Computed values

crystal; space group; method; bulk modulus B_0 [GPa]; experiment
SnSb6; R-3m; r2SCAN+rVV10; 62; -
Y6Nb21C26; Fm-3m; r2SCAN meta-GGA; 252; -
Ni5Al6; Cmcm; r2SCAN meta-GGA; 159; -
RhPt; R-3m; r2SCAN meta-GGA; 278; -
Ni13Al2Te5; I4/m; r2SCAN meta-GGA; 31; -
Li2Si2O5 (LS2); Pbcn; r2SCAN meta-GGA; 76; -
MgSe (magnesium selenide); P6_3/mmc; r2SCAN+rVV10; 68; MgSe (Fm-3m): bulk modulus 62.8 GPa (powder, energy-dispersive X-ray diffraction under pressure)
Mg5N3; Cmcm; r2SCAN+rVV10; 98; -